Computed values

* Tl2Ag2ZrS4 (space group C2/m): r2SCAN shifted to the HSE06 gap refractive index n_b at 589 nm 3.29, refractive index at 589 nm nearly normal to the ab plane 3.36, n (λ = 589 nm, E at 9° to a) 3.74
* Cu6GeTaS8 (space group P6_3mc): r2SCAN D(E_F) with spin-orbit interaction 0.42 per eV per atom
* YSc3 (space group P-6m2): r2SCAN average Bader volume per Y atom 31.9 Å^3, average Bader volume per Sc atom 23.6 Å^3
* RbPu2Cl5 (space group I4/mcm): r2SCAN+U formation energy -2.31 eV atom⁻¹
* CaZrS3 (space group Pnma): r2SCAN 4d orbital population per Zr atom (occupied states) 2.6, 3p orbital population per S atom (occupied states) 4.9, mean energy of the filled sulfur 3p states measured from the valence band edge -2.33 eV
* Na2AgAsS4 (space group I-4): r2SCAN+SOC r2SCAN E_g w/ SOC 1.41 eV
* Sr5Ag2Au (space group I4/mcm): r2SCAN optical absorption per unit volume of a small spherical particle in water between 400 and 700 nm 49 μm²/μm³, optical absorption per unit volume of a small spherical particle in water between 700 and 1350 nm 6.0 μm²/μm³
* NbNi (space group R-3m): r2SCAN density of states at the Fermi level 0.88 per eV per atom
* YMgPdIn (space group F-43m): HSE06 calculated electronic band gap 0.00 eV
* EuMnNH2 (space group P4/mmm), 151Eu Mössbauer spectrum: r2SCAN Eu IS vs. EuF3 -7.1 mm/s
* Ca2Ir3PdGe4 (space group P-4m2): r2SCAN interband part of Im ε(ω) at a photon energy of 3 eV 7.2, interband part of Im ε(ω) at a photon energy of 5 eV 5.9
* LaNi2P2 (space group P4/nmm): r2SCAN bulk modulus B_0 137 GPa
* WNi2Pd6 (space group C2/m): r2SCAN D(E_F) with spin-orbit interaction 0.89 per eV per atom
* Ba6Y3Cu9O20 (space group P-1): r2SCAN 2p orbital population per O atom (occupied states) 5.2, E_F-referenced center of mass of the occupied O 2p partial DOS -2.91 eV
* Ba2Al6O11 (space group Pnnm): r2SCAN shifted to the HSE06 gap long-wavelength index of refraction 1.70, ε_∞ 2.90, 589 nm refractive index 1.72, birefringence in the long-wavelength limit 0.018, birefringence at a wavelength of 589 nm 0.019, Abbe number 63
* Y4Au3Ge (space group Pmm2): r2SCAN optical absorption per unit volume of a small spherical particle in water between 400 and 700 nm 25 μm²/μm³, optical absorption per unit volume of a small spherical particle in water between 700 and 1350 nm 6.1 μm²/μm³
* KCaCo2Cl8 (space group P-1): r2SCAN+U+rVV10 splitting between the top valence band and the next same-spin band 0.10 eV, energy separation between the spin-up and spin-down valence-band maxima 0.25 eV
* CuInSeS (space group R3m): r2SCAN (remark: metallic, and in good metals electrons carry most of the heat) Pugh's ratio B/G 3.12, longitudinal sound velocity v_L 4.19 km/s, v_t 1.99 km/s, v_m 2.24 km/s, Debye characteristic temperature 234 K, minimum lattice contribution to the thermal conductivity 0.56 W m-1 K-1
* Ba2FeInO5 (space group Cmc21): r2SCAN+U m_h* along c 5.2 m₀, hole effective mass along a 20 m₀, hole mass along the b-axis 34 m₀
* NaSm2US6 (space group R3): r2SCAN+rVV10 shifted to the HSE06 gap (remark: 4f levels left out) photon energy at which the direct absorption coefficient reaches 1 μm⁻¹ 3.28 eV, calculated E_onset − E_g 0.42 eV, photon energy at which the direct absorption coefficient reaches 10 μm⁻¹ 3.65 eV, α_direct at λ = 589 nm 0.00 per μm, ideal solar cell efficiency for a 0.5 μm thick absorber with direct absorption only 2.4 %
* CaRh2GaSn (space group P4/nmm): r2SCAN Ca 3d partial density of states at the Fermi level per eV per Ca atom 0.28, Rh 4d partial density of states at the Fermi level per eV per Rh atom 0.48, Ga 4s partial density of states at the Fermi level per eV per Ga atom 0.042, Ga 4p partial density of states at the Fermi level per eV per Ga atom 0.44, Sn 5s partial density of states at the Fermi level per eV per Sn atom 0.064, Sn 5p partial density of states at the Fermi level per eV per Sn atom 0.47
* Ag2AuAsS4 (space group I-4): r2SCAN average Bader volume per Ag atom 22.0 Å^3, average Bader volume per Au atom 24.9 Å^3, average Bader volume per As atom 15.3 Å^3, average Bader volume per S atom 24.0 Å^3
* ZrS2 (space group P63mc): r2SCAN+rVV10 first-order pressure coefficient of the electronic gap -143 meV/GPa, calculated slope of E_g versus the natural logarithm of volume 4.01 eV, calculated direct band gap deformation potential ∂E_g,dir/∂ln V 3.85 eV, bulk modulus of elasticity 28.1 GPa; vs lab value: ZrS2 (P-3m1): bulk modulus 32.7 GPa (powder, synchrotron XRD without pressure medium)
* SrAg2FeF8 (space group P2/m): r2SCAN+U electron effective mass 4.20 m₀
* K3PaZr2Te6 (space group C2/m): r2SCAN+rVV10 formation energy -1.17 eV atom⁻¹
* WFeNi2 (space group I4/mmm): r2SCAN shortest Ni–Ni distance 2.55 Å, shortest W–Fe bond length 2.55 Å
* CaTi5O11 (space group Pnma): r2SCAN first-order pressure coefficient of the electronic gap 0.2 meV/GPa, calculated slope of E_g versus the natural logarithm of volume -0.04 eV, calculated direct band gap deformation potential ∂E_g,dir/∂ln V -2.22 eV, bulk modulus of elasticity 178 GPa
* TaRuZn (space group Cmcm): r2SCAN V/N 15.4 Å³ per atom
* Zr4SiC2P (space group P-6m2): r2SCAN calculated electronic band gap 0.00 eV
* Zr3Nb2Ir3 (space group P6_3/mcm): r2SCAN interband part of Im ε(ω) at a photon energy of 0.5 eV 64, interband part of Im ε(ω) at a photon energy of 0.75 eV 39, interband part of Im ε(ω) at a photon energy of 1 eV 32, interband part of Im ε(ω) at a photon energy of 1.25 eV 27, interband part of Im ε(ω) at a photon energy of 1.5 eV 32, interband part of Im ε(ω) at a photon energy of 2 eV 25
* C6H4BrN3O4 (space group P2_1/c): r2SCAN+rVV10 V/N 11.0 Å³ per atom; vs lab value: volume 11.56 Å³/atom (173 K, diffraction)
* KLiOsBr6 (space group P-31c): HSE06 calculated E_g (direct) 1.44 eV